Computed values

| Formula | Space group | System | Method | Remark | Volume [Å³ per atom] | measured |
|---|---|---|---|---|---|---|
| MgHg2SSe2 | Cmc21 | - | DFT (r2SCAN) | - | 27.2 | - |
| rhombohedral MoB3 | R-3m | - | rSCAN | - | 9.1 | - |
| hexagonal LaMgGa4 | P6/mmm | - | DFT (r2SCAN) | - | 20.4 | - |
| Bi2TeSeS | C2/m | - | PBEsol+D3(BJ) | - | 27.6 | - |
| zincblende CdSe | - | under biaxial strain of +0.8% in the (110) plane | hybrid DFT (HSE06) | - | 29.3 | unstrained CdSe (P63mc): volume = 28.05 Å³/atom (diffraction) |
| Cs2SnCl2At2 | I4/mmm | at 2 GPa | DFT (PBEsol) | - | 38.1 | - |
| Mo5Ni4 | I4/mmm | +2% uniaxial strain along [110] | DFT (r2SCAN) | - | 13.4 | - |
| monoclinic Sc3GaSb4Se4Te8 | Pm | - | rev-vdW-DF2 | - | 29.0 | - |
| orthorhombic La2Pt3Ag3 | Amm2 | - | DFT (PBEsol) | - | 20.5 | - |
| tetragonal ordered CdSe0.5Te0.5 | P-4m2 | - | DFT-LDA | - | 30.5 | - |
| trigonal ordered Rb0.5K0.5PbP | P3m1 | - | PET-MAD-S 1.6 (machine-learned potential) | - | 32.2 | - |
| triclinic AgCd2AlSe4 | P1 | P1 ordered phase, 50% dissimilar pairs | DFT (r2SCAN) | - | 26.7 | - |
| Pb3C | Cmme | - | DFT (PBEsol) | - | 25.1 | - |
| tetragonal LaNiGa3 | I4mm | under uniaxial strain of -0.75% in the [001] direction | PET-OMat-S (machine-learned potential) | - | 19.0 | - |
| D019 Ni3Sn | - | under uniaxial strain of -2% in the [0001] direction | DFT (r2SCAN) | - | 12.5 | unstrained Ni3Sn (P63/mmc): volume = 12.89 Å³/atom (diffraction) |
| CaCrF6 | R-3 | - | BEEF-vdW | - | 15.1 | volume = 14.54 Å³/atom (diffraction) |
| hexagonal Fe3GaSn2 | P6/mmm | - | SCAN | not the ground state | 16.8 | - |
| rhombohedral Sr3N2 | R-3c | - | N12 | - | 22.2 | - |
| triclinic C6H5FN2 | P-1 | - | PET-MAD-S 1.6+D3(BJ) (machine-learned potential) | - | 10.0 | - |
| trigonal Mg3Cd2HgSe6 | P3m1 | - | MACE-MPA-0 (machine-learned potential) | - | 28.8 | - |
| rhombohedral WRu4NiAl2 | R-3m | - | DFT (r2SCAN) | - | 13.4 | - |
| monoclinic Ta2Pd3Au4 | C2/m | - | DFT (PBEsol) | - | 16.0 | - |
| monoclinic B5N3As2 | Cm | under biaxial strain of +1% in the (001) plane | DFT (r2SCAN) | - | 8.8 | - |
| wolframite-type NiMoO4 | P2/c | under biaxial strain of -2% in the (001) plane | hybrid DFT (HSE06) | - | 10.3 | - |